{"formula": "lacunar spinel GaV4S8", "sg": "No. 216", "xc": "r2SCAN+rVV10", "lattice constant a [angstrom]": 9.658, "expt.": "a = 9.665 Å (295 K, synchrotron powder X-ray diffraction)"}
{"formula": "Rh2VSn", "sg": "I4/mmm", "xc": "vdW-DF-cx", "volume per atom [A^3/atom]": 14.9, "expt.": "volume = 15.04 Å³/atom (diffraction)"}
{"formula": "trogtalite (CoSe2)", "xc": "PBE", "lattice constant a [angstrom]": 5.851, "expt.": "a = 5.87 Å (trogtalite)"}
{"formula": "Sr2(VO)3(SeO3)5", "sg": "No. 62", "xc": "HSEsol", "computed minimum direct energy gap [eV]": 3.91}
{"formula": "filled skutterudite LaFe4Sb12", "xc": "r2SCAN", "volume per atom [A^3/atom]": 22.7}
{"formula": "Ca3Cr2Si3O12", "sg": "Ia-3d", "xc": "r2SCAN+rVV10", "K_0 [GPa]": 166, "expt.": "bulk modulus = 165.2 GPa (uvarovite)"}
{"formula": "monazite LaPO4", "case": "with r2SCAN cell and atomic positions", "xc": "PBE0", "computed energy gap [eV]": 8.27, "expt.": "band gap = 8.7 eV"}
{"formula": "zinc blende InP", "xc": "MS2", "remark": "without LO-TO splitting", "maximum zone-center phonon frequency (no LO-TO splitting) [cm⁻¹]": 299, "expt.": "highest zone-centre phonon = 304 cm⁻¹ (at room temperature, by Raman scattering, on a single crystal)"}
{"formula": "CdSb-type ZnAs", "xc": "r2SCAN+rVV10", "lattice constant a [angstrom]": 5.649, "unit-cell edge length b [angstrom]": 7.212, "lattice constant c [angstrom]": 7.523, "expt.": "a = 5.661, b = 7.277, c = 7.56 Å (100 K, diffraction, on the paper's own axes)"}
{"formula": "Pb5Ge3O11", "sg": "No. 143", "xc": "revPBE", "modulus of elasticity in shear (isotropic) [GPa]": 16.5, "tensile modulus (isotropic) [GPa]": 40.2, "isotropic transverse contraction ratio": 0.221, "C11 [GPa]": 51.6, "C12 [GPa]": 18.5, "C13 [GPa]": 7.4, "expt.": "shear modulus = 23.91 GPa (trigonal, single crystal, 298 K, Hill average of single-crystal constants, adiabatic, resonance), Poisson's ratio = 0.249 (trigonal, single crystal, 298 K, Hill average of single-crystal constants, adiabatic, ultrasonic pulse), C11 = 68 GPa (298 K, ultrasonic), C12 = 25.7 GPa (298 K, ultrasonic), C13 = 17.9 GPa (298 K, ultrasonic pulse superposition)"}
{"formula": "cubic CaZrO3", "sg": "Pm-3m", "xc": "rev-vdW-DF2", "lattice constant a [angstrom]": 4.117, "expt.": "a = 4.02 Å (diffraction)"}
{"formula": "skutterudite IrSb3", "xc": "PBE", "longitudinal sound speed c_l [km/s]": 4.45, "transverse sound velocity v_t [km/s]": 2.58, "Debye temperature θ_D [K]": 288, "expt.": "longitudinal speed of sound = 4675 m/s, or 4.675 km/s (skutterudite, 298 K, ultrasonic), transverse speed of sound = 2717 m/s (skutterudite, 298 K, ultrasonic), Debye temperature = 303 K (skutterudite)"}
{"formula": "NaAl11O17", "sg": "P63/mmc", "xc": "optB86b-vdW", "formation enthalpy [eV per atom]": -3.14}
{"formula": "Ti5Si3", "sg": "P63/mcm", "xc": "r2SCAN", "modulus of elasticity in shear (isotropic) [GPa]": 103, "tensile modulus (isotropic) [GPa]": 250, "isotropic transverse contraction ratio": 0.218, "C11 [GPa]": 301, "C12 [GPa]": 116, "C13 [GPa]": 54.6, "expt.": "shear modulus = 96 GPa (single crystal, Hill average of elastic constants measured by resonance), Young's modulus = 268 GPa (nanoindentation), Poisson's ratio = 0.22 (hexagonal D88 (Mn5Si3 type), single crystal, derived from measured single-crystal elastic constants), C11 = 285 GPa (hexagonal Ti5Si3, 298 K), C12 = 106 GPa (single crystal, rectangular parallelepiped resonance), C13 = 53.4 GPa (single crystal, rectangular parallelepiped resonance)"}
{"formula": "GdAlO3 perovskite", "xc": "PBEsol", "remark": "on the crystal relaxed again in that", "static dielectric constant": 19.8, "expt.": "static permittivity = 18.4 (ceramic, at 10 GHz)"}
{"formula": "Ba3NiTa2O9", "sg": "No. 164", "xc": "PBE+U", "lattice constant a [angstrom]": 5.813, "lattice constant c [angstrom]": 7.151, "expt.": "a = 5.755, c = 7.075 Å (1:2 ordered hexagonal perovskite)"}